Computed values

Compound & Space group & System & Theory & Remark & Result & expt. \\
\hline
BaCoSi2 & No. 59 & (0 0 1) slab & r²SCAN & on (001), O next to Ba, H to Ba and Si & activation barrier Ea for H2O(ads) dissociation calculated with the r2SCAN functional 0.25 eV; adsorption energy ΔE_ads of H2O dissociated into neighboring fragments, calculated with r2SCAN -1.98 eV; transition-state (TS) energy for H2O splitting at the r2SCAN level -0.632 eV & - \\
Tb2MgPd2 & P4/mbm & - & r²SCAN & - & cell volume per atom 22.2 Å³/atom & volume = 22.13 Å³/atom (diffraction) \\
ordered In2Se0.5S2.5 & No. 59 & (1 1 1) slab & r2SCAN+rVV10 & about 0.6 eV more on a face of like energy; a learned potential puts a cut that couldn't be used 0.05 J/m² lower; the crystal distorts in a learned potential & semilocal electron affinity χ = E_vac − EC 5.48 eV; semi-local DFT ionization potential (IP) 6.28 eV & - \\
AgHg2AlSe4 & No. 121 & - & HSE06+D3 & - & cell volume per atom 25.8 Å³/atom & - \\
MgAgAs-type ScAuSn & - & - & r2SCAN+rVV10 & - & bulk modulus B 105 GPa & - \\
Dy2Fe12Al5 & No. 160 & (11-20) slab & r²SCAN & - & E_surf 1.89 J/m^2 & - \\
Ba3GaO5 & I4/mcm & - & r²SCAN & - & theoretical density 6.02 g/cc; decomposition energy (negative if stable) 56 meV/atom; atomization energy per atom 5.07 eV atom⁻¹; DOS at EF 0.58 per eV per atom & - \\
Na4CoO3 & No. 9 & - & r2SCAN+rVV10 & - & net spin moment 0.00 μB/atom & - \\